DFT results

When GaAlIn2S6 (space group R3, no. 146) is calculated with MACE-MPA-0 (machine-learned potential), the heat of formation is -0.61 eV/atom. We ran SevenNet-0 (machine-learned potential) on InGa2PSb2 (space group Imm2) (+2.4% uniaxial strain along [100]) and found that its strain-induced change in total energy is 2.298 meV atom⁻¹ and its tension-positive uniaxial stress is 1.046 GPa. We ran r2SCAN on ordered WGe0.25Si1.75 (space group Amm2, no. 38) and found that its heat of formation is -0.24 eV/atom. When Ti2NbHfO8 (space group Cmm2, no. 35) (under +3% shear between [100] and [001]) is calculated with HSE06, the magnetic moment is 0.08 μB/atom. When MnVAs2Br2 (space group Pm) (+4.5% shear strain between [010] and [001]) is calculated with PBEsol, the magnetic moment is 0.66 μB/atom. We ran PBEsol on Ni2RuIrSi4 (space group Pm, no. 6) and found that its volume per atom is 12.8 Å³/atom. When BaCaTi2O6 (space group P4/mmm) (+2.4% biaxial strain in the (110) plane) is calculated with LDA, the lattice parameter along the a axis is 3.898 Å, the c is 7.926 Å, the density ρ is 5.093 g/cc, the ⟨dNN⟩ is 2.099 Å, the minimum first-shell distance around Ba is 2.702 Å and the maximum distance from Ba to its first-shell neighbors is 2.860 Å. When BiSnSbS4 (space group I-4m2, no. 119) is calculated with PET-OMAD-S+D3(BJ) (machine-learned potential) (remark: without LO-TO splitting), the ω_max(Γ) is 246 cm-1. We ran PET-MAD-S 1.6+D3(BJ) (machine-learned potential) on Ag6Cr2O8BrCl (space group P4mm) (-2% uniaxial strain along [100]) and found that its volume per atom is 15.8 Å³/atom. When FeS (space group P6_3/mmc, no. 194) is calculated with PBE, the density of electronic states g(E) within roughly 0.2 eV on either side of the Fermi level is 1.051 states/eV per atom and the Fermi-surface average of vF is 2.530 10⁵ m/s. When a two-dimensional structure of VSnS2Se2 is calculated with HSE06, the computed E_gap is 0.00 eV. When Ni3Co3FeMn (space group P-4m2, no. 115) is calculated with LDA, the magnetic moment is 1.24 μB/atom. When Cu2Ir (space group P-3m1, no. 164) is calculated with vdW-DF-cx (remark: doubtful), the Fermi-surface average of vF is 4.057 10⁵ m/s. When Al2GaP2As (space group P3m1) is calculated with HSE06+D3(BJ), the computed E_gap is 1.87 eV. When 2H-WS2 (space group P63/mmc) is calculated with GFN1-xTB (tight binding) (remark: doubtful: it relaxed to a cell whose proportions differ from the given one's by over 8%), the bulk elastic modulus is 63 GPa. Measurements on it find a bulk modulus of 61 GPa. When ordered Hg0.5Zn0.5O (space group Cmmm, no. 65) is calculated with MACE-MPA-0 (machine-learned potential), the heat of formation is -0.91 eV/atom. When ordered In0.5Al0.5N (space group P3m1, no. 156) ((0001) in-plane biaxial strain of -0.75%) is calculated with LDA (remark: doubtful), the total (electronic + ionic) dielectric constant is 10.3. We ran PBE on ordered Ta0.4Nb0.6C (space group Immm, no. 71) (ε_[100] = +1.5%, uniaxial) and found that its density of electronic states g(E) within roughly 0.2 eV on either side of the Fermi level is 0.357 states/eV per atom. We ran PBEsol on TiZr2Pb3O9 (space group Amm2, no. 38) and found that its computed Eg^dir is 2.760 eV. When BaTi2HfO6 (space group R32) (at 9 GPa) is calculated with PBE, the magnetic moment is 0.13 μB/atom. When Ga3As2Bi (space group I-4m2, no. 119) is calculated with r2SCAN, the Voigt–Reuss–Hill shear modulus is 36.22 GPa, the polycrystalline Young's modulus (Hill) is 90.29 GPa, the elastic stiffness c11 is 114.2 GPa, the elastic stiffness c12 is 22.42 GPa, the elastic stiffness c13 is 41.49 GPa and the elastic stiffness c33 is 95.06 GPa. When GaBP2 (space group P-4m2, no. 115) (cell parameters taken from AlBP2) is calculated with PBE (remark: doubtful), the mean electronic dielectric constant ε∞ is 10.90. We ran HSE06 on Bi2S3 (space group Pnma) (+2% uniaxial strain along [010]) and found that its computed E_gap is 1.77 eV. In experiments on unstrained Bi2S3 (Pnma), the band gap is 1.3 eV (direct). When AlBN2 (space group R3m, no. 160) (P = 10 GPa) is calculated with PBEsol, the volume per atom is 7.9 Å³/atom. We ran PET-OMat-S (machine-learned potential) on MnP-type FeP (space group Pnma) (+1.5% shear strain between [100] and [001]) and found that its strain-induced change in total energy is 1.139 meV atom⁻¹ and its shearing stress (τ) is 2.179 GPa. When cubic WCaBa2O6 ((001) in-plane biaxial strain of -1.6%) is calculated with PBEsol, the computed E_gap is 2.74 eV. Experiment gives unstrained WCaBa2O6 (I4/m) an optical gap of 3.6 eV (at room temperature, from the onset of optical absorption). We ran LDA on ordered Si0.5Ge0.25Sn0.25 (space group Pmm2, no. 25) (under +4.5% shear between [100] and [001]) and found that its strain-induced change in total energy is 8.188 meV atom⁻¹ and its shearing stress (τ) is 2.480 GPa. We ran MACE-MPA-0 (machine-learned potential) on ZrTi3TaN5 (space group I4mm) and found that its volume per atom is 10.5 Å³/atom. When MgLiF2 (space group P4/mmm, no. 123) (P = 10 GPa) is calculated with PBEsol, the volume per atom is 11.3 Å³/atom. When BiLiI4 (space group C2/m, no. 12) is calculated with PBE+D3(BJ), the Voigt–Reuss–Hill shear modulus is 8.48 GPa, the polycrystalline Young's modulus (Hill) is 21.38 GPa and the VRH Poisson's ratio is 0.260. When PdPtNi2 (space group I4/mmm, no. 139) is calculated with LDA, the density of electronic states g(E) within roughly 0.2 eV on either side of the Fermi level is 1.649 states/eV per atom, the Fermi-surface average of vF is 2.442 10⁵ m/s, the spin polarization P close to the Fermi level is -60.31 % and the highest spin moment of any atom is 0.752 μ_B. We ran PBE on NbTaHf2C4 (space group P4mm, no. 99) and found that its density ρ is 11.89 g/cc and its ⟨dNN⟩ is 2.250 Å.